Computed values

Compound & Symmetry & Case & Functional & Bulk modulus [GPa] & experimental value \\
\hline
PtCoPd intermetallic & I4mm & - & EAM (force field) & 238 & - \\
Cu (copper) & - & - & revTPSS & 178 & bulk modulus 131 GPa (approximate) \\
AlSb (aluminum antimonide) & - & - & optB86b-vdW & 52 & bulk modulus 58 GPa (zincblende) \\
AgAl$_{3}$ intermetallic & Pm$\bar{3}$m & - & PET-MAD-S 1.6 (machine-learned potential) & 95 & - \\
magnesium antimonide Mg$_{3}$Sb & Pm$\bar{3}$m & - & DFT-r2SCAN & 47 & - \\
Mg2Co3O5 & Imm2 & - & MACE-MPA-0 (machine-learned potential) & 140 & - \\
platinum palladium silicide PtPdSi$_{2}$ & P2$_{1}$/m & - & PET-OMat-S (machine-learned potential) & 157 & - \\
GeSSe & P3m1 & - & PBE+D3(BJ) & 39 & - \\
NaGe2 & P-3m1 & - & PET-OMAD-S (machine-learned potential) & 32 & - \\
alpha-magnesium antimonide & - & - & DFT-r2SCAN & 46 & bulk modulus 38 GPa (trigonal CaAl2Si2-type, 300 K, equation of state fit to powder XRD) \\
Hg$_{4}$S$_{2}$SeTe & P3m1 & - & Stillinger-Weber (force field) & 55 & - \\
LiZn$_{2}$ intermetallic & P6/mmm & - & PET-OMAD-S (machine-learned potential) & 60 & - \\
NiAl$_{5}$ intermetallic & R$\bar{3}$c & - & EAM (force field) & 103 & - \\
ordered Cd$_{0.5}$Hg$_{0.5}$Cl$_{2}$ & C2/m & - & DFT (LDA) & 32 & - \\
CdZn$_{3}$STe$_{3}$ & Pm & - & PET-OMat-S (machine-learned potential) & 44 & - \\
tungsten iridium oxide WIrO$_{6}$ & P4/mmm & - & PET-MAD-S 1.6 (machine-learned potential) & 224 & - \\
beta-Ga2O3 & C2/m & - & SevenNet-0+D3(BJ) (machine-learned potential) & 159 & bulk modulus 185 GPa (β, 298 K, Voigt average of measured single-crystal stiffnesses) \\
ordered Sn$_{0.2}$Si$_{0.8}$C & I$\bar{4}$ & - & DFT-PBEsol & 202 & - \\
ZnTe (zinc telluride) & - & - & SevenNet-l3i5 (machine-learned potential) & 45 & bulk modulus 51 GPa (cubic ZnS type, mean cation polyhedral modulus, equals crystal's by symmetry) \\
HfC (hafnium monocarbide) & P6$_{3}$/mmc & started as wurtzite & DFT-PBE & 188 & HfC (B1 NaCl, Fm-3m): bulk modulus 242 GPa (298 K) \\
CoPtAl$_{5}$ intermetallic & Cm & - & MACE-MPA-0 (machine-learned potential) & 118 & - \\
zinc-blende cadmium selenide & F$\bar{4}$3m & - & DFT (LDA) & 58 & CdSe (P63mc): bulk modulus 53 GPa \\
Li2AgAl & Fm-3m & - & DFT (LDA) & 56 & - \\
Li2GdIn & Fm-3m & - & PET-OMat-S (machine-learned potential) & 41 & - \\